| crystal | symmetry | system | functional | remark | result | lab value |
|---|---|---|---|---|---|---|
| AgZn2AlTe4 | I-42m, No. 121 | - | r2SCAN meta-GGA | - | powder SHG coefficient 45.3 pm/V; maximum second-order NLO coefficient d for co-polarized fundamental and SH waves 61.9 pm/V; Miller δ 0.143 pm/V | - |
| Rb2(N3)I | P4/mbm, No. 127 | n-type conduction | r2SCAN + spin-orbit coupling | - | peak τ-scaled power factor σS²/τ at room temperature 5.7 ×10¹⁰ W/(m K² s); peak τ-scaled power factor σS²/τ at 600 K 16 ×10¹⁰ W/(m K² s); peak τ-scaled power factor σS²/τ at 900 K 25 ×10¹⁰ W/(m K² s) | - |
| LaYSe3 | Pnma, No. 62 | - | r2SCAN+rVV10 and r2SCAN | - | vibrational frequency with the highest IR intensity 162 cm⁻¹; infrared intensity I_IR of the strongest IR-active phonon 603 km/mol; total IR intensity 1679 km/mol; largest ω_LO among the polar modes 237 cm⁻¹ | - |
| In2HfS3 | P21/m | - | r2SCAN + spin-orbit coupling | The undoped crystal's own electrons and holes change the coefficient by 10 μV/K or more up to 10¹⁹ per cm³ at 300 K, up to 10²⁰ at 600 K and up to 10²⁰ at 900 K, and the second set's often at heavier doping and lower temperature too. Those values, of which some even have their sign reversed, hang on the gap, and on giving electrons and holes the same relaxation time. r2SCAN usually makes a gap too narrow. HSE06 gives these bands a gap of 0.11 eV | S (undoped, τ ∝ 1/DOS, 300 K) -20 uV/K; S (undoped, τ ∝ 1/DOS, 600 K) 3 uV/K; S (undoped, τ ∝ 1/DOS, 900 K) 20 uV/K | - |
| KAl2(PO4)2(OH)·4H2O | Pba2 | - | r2SCAN+rVV10 | - | frequency of the highest phonon mode 3802 cm⁻¹; maximum ω_LO(Γ) 3802 cm⁻¹; mean vibrational frequency 894 cm⁻¹; Debye characteristic temperature from the first moment of the phonon spectrum 1715 K; largest frequency gap in the phonon band structure 1536 cm⁻¹; zero-point vibrational energy (ZPVE) 166.2 meV/atom | - |
| Cs2CeCl6 | P-3m1 | - | r2SCAN+rVV10 | - | mean on-site interatomic force constant (IFC) for Cs 23 N/m; mean on-site interatomic force constant (IFC) for Ce 235 N/m; mean on-site interatomic force constant (IFC) for Cl 55 N/m | - |
| Ba3Fe2O5Te | P4/mmm | at 300 K | r2SCAN meta-GGA | - | third-order force as a percentage of the second-order force for classical thermal displacements 16; percentage contribution of four-phonon processes to the scattering of heat-carrying phonons 7; percentage contribution of tunneling to thermal conductivity 14 | - |
| ZnGeF6 | R-3, No. 148 | hole carriers | HSE06 + spin-orbit coupling | The holes are so heavy that they may hop rather than move in bands, which the calculation assumes | Seebeck coefficient α for a doping density of 1e+18/cm³ at 900 K 919 uV/K; Seebeck coefficient α for a doping density of 1e+19/cm³ at 900 K 721 uV/K; Seebeck coefficient α for a doping density of 1e+20/cm³ at 900 K 522 uV/K; Seebeck coefficient α for a doping density of 1e+21/cm³ at 900 K 323 uV/K | - |
| NiGeSe3 | C2/m, No. 12 | for T = 300 K | r2SCAN+rVV10 | - | 50% thermal conductivity accumulation frequency 61 cm⁻¹; 90% thermal conductivity accumulation frequency 118 cm⁻¹ | - |
| Mn2Al4Si5O18 | Cccm, No. 66 | - | r2SCAN+U | - | cell volume per atom 14 Å^3/atom | volume = 13.19 Å³/atom (diffraction) |
| Pt2In2O7 | Fd-3m | holes | HSE06 + spin-orbit coupling | - | Seebeck coefficient α for a doping density of 1e+18/cm³ at 900 K 763 uV/K; Seebeck coefficient α for a doping density of 1e+19/cm³ at 900 K 565 uV/K; Seebeck coefficient α for a doping density of 1e+20/cm³ at 900 K 369 uV/K; Seebeck coefficient α for a doping density of 1e+21/cm³ at 900 K 188 uV/K | - |
| Fe15Ir | Pm-3m, No. 221 | - | r2SCAN meta-GGA | - | average linear thermal expansion coefficient at 100 K 5.9 ×10⁻⁶ K⁻¹; average linear thermal expansion coefficient at 200 K 9.8 ×10⁻⁶ K⁻¹; average linear thermal expansion coefficient at room temperature 11.0 ×10⁻⁶ K⁻¹; average linear thermal expansion coefficient at 400 K 11.5 ×10⁻⁶ K⁻¹; average linear thermal expansion coefficient at 500 K 11.8 ×10⁻⁶ K⁻¹; average linear thermal expansion coefficient at 700 K 12.2 ×10⁻⁶ K⁻¹ | - |
| aluminogermanate sodalite Na4Al3Ge3O12Br | - | - | r2SCAN meta-GGA | signs depend on the cell's orientation | piezoelectric stress coefficient e14 0.23 C/m² | - |
| Zr3GeO8 | I-42m, No. 121 | hole carriers | HSE06 + spin-orbit coupling | - | Seebeck coefficient α for a doping density of 1e+18/cm³ at 600 K 805 uV/K; Seebeck coefficient α for a doping density of 1e+19/cm³ at 600 K 607 uV/K; Seebeck coefficient α for a doping density of 1e+20/cm³ at 600 K 410 uV/K; Seebeck coefficient α for a doping density of 1e+21/cm³ at 600 K 224 uV/K | - |
| LaGaO3 | Imma, No. 74 | - | HSE06 hybrid DFT | - | ion-clamped dielectric constant 4.38; refractive index (RI) 2.09; refractive index anisotropy (Δn) 0.047; sub-bandgap reflectance 0.125; electronic part of the polarisability (α_el) 7.46 Å³ per formula unit | - |
| Mg6PdO8 | Fm-3m, No. 225 | - | r2SCAN meta-GGA | - | frequency of the highest phonon mode 690 cm⁻¹; maximum ω_LO(Γ) 690 cm⁻¹; mean vibrational frequency 399 cm⁻¹; Debye characteristic temperature from the first moment of the phonon spectrum 765 K; largest frequency gap in the phonon band structure 0 cm⁻¹; zero-point vibrational energy (ZPVE) 74.2 meV/atom | - |